First-principles data

We ran r2SCAN+rVV10 on Cl8 Cs1 Ga1 Pb2 (P-1) and found that its 5p orbital population per Cs atom (occupied states) is 6.0, its VBM-referenced center of mass of the occupied Cs 5p partial DOS is -6.17 eV, its 6s orbital population per Pb atom (occupied states) is 2.0, its VBM-referenced center of mass of the occupied Pb 6s partial DOS is -5.83 eV, its 6p orbital population per Pb atom (occupied states) is 1.2 and its 4s orbital population per Ga atom (occupied states) is 0.9. We ran r²SCAN on Ni2 Y3 Zn1 (P4/mmm) and found that its R(450 nm) is 39 %, its R(550 nm) is 42 %, its R(633 nm) is 43 % and its R(650 nm) is 46 %. When LaInO3 (lanthanum indate) (Imma) is calculated with r²SCAN, the electron DOS effective mass is 0.46 mₑ, the effective DOS N_c (T = 300 K) is 7.9e+18 cm^-3, the splitting between the lowest and second-lowest conduction bands is 1.13 eV, the hole effective mass is 0.97 mₑ, the m*_DOS,h is 2.4 mₑ and the valence band effective density of states N_v at room temperature is 9.5e+19 cm^-3. When CsTlAg2Br6 (R3) is calculated with r2SCAN+rVV10, the m_e* is 0.46 mₑ. We ran r²SCAN on Ca2 P1 Pt2 (C2/c) and found that its R(450 nm) is 42 %, its R(550 nm) is 42 %, its R(633 nm) is 43 % and its R(650 nm) is 45 %. We ran r²SCAN on Cu2S (copper(I) sulfide) (Imm2) and found that its cell volume per atom is 15.2 Å3/atom. Experimentally, Cu2S (P43212) has a volume of 15.02 Å³/atom (diffraction). When Ir7 Rh2 Y3 (R-3m) is calculated with r²SCAN, the R(450 nm) is 58 %, the R(550 nm) is 65 %, the R(633 nm) is 65 % and the R(650 nm) is 65 %. When CaZrRuO6 (P-31c) is calculated with r²SCAN, the elastic constant C11 is 236 GPa, the elastic constant C12 is 123 GPa, the elastic constant C13 is 67.7 GPa, the elastic constant C33 is 99.1 GPa, the elastic constant C44 is 49.1 GPa and the elastic constant C15 is 13.4 GPa.